Simulation summary

## BN [F-43m]
PBE+D4 results
volume: 6 Å³/atom
experiment: volume = 5.91 Å³/atom (diffraction)

## cubic AlCs2CuI6 [Fm-3m, no. 225]
PBE results
volume: 38 Å³/atom

## hexagonal CNb [P6_3mc, no. 186]
PBEsol results
volume: 12 Å³/atom
experiment: CNb (Fm-3m): volume = 11.16 Å³/atom (diffraction)

## orthorhombic Hf3N8Si3 [Imm2, no. 44], at 4 GPa
r2SCAN results
volume: 11 Å³/atom

## monoclinic BaFeGe9Rh [C2/c, no. 15]
PBE results
volume: 20 Å³/atom

## rhombohedral PbSSeSn [R3m, no. 160]
PET-OMAD-S (machine-learned potential) results
volume: 26 Å³/atom

## orthorhombic BrCaCsI2 [Pmmm, no. 47], -2% biaxial strain in the (001) plane
PET-OMat-S (machine-learned potential) results
volume: 43 Å³/atom

## tetragonal Mo [I4/mmm, no. 139]
PET-OMat-S (machine-learned potential) results
volume: 16 Å³/atom
experiment: Mo (Im-3m): volume = 15.59 Å³/atom (diffraction)

## orthorhombic N3NbTaTi [Amm2, no. 38]
SevenNet-0 (machine-learned potential) results
volume: 11 Å³/atom

## monoclinic ReSe4Sn [P2/m, no. 10]
rev-vdW-DF2 results
volume: 23 Å³/atom

## orthorhombic tridymite (O2Si) [C222_1, no. 20], +2% biaxial strain in the (100) plane
PBE results
volume: 17 Å³/atom
experiment: unstrained O2Si (C2221): volume = 15.08 Å³/atom (diffraction)

## trigonal Te [P3_221, no. 154]
PET-OMat-S+D3(BJ) (machine-learned potential) results
volume: 33 Å³/atom
experiment: volume = 33.99 Å³/atom (diffraction)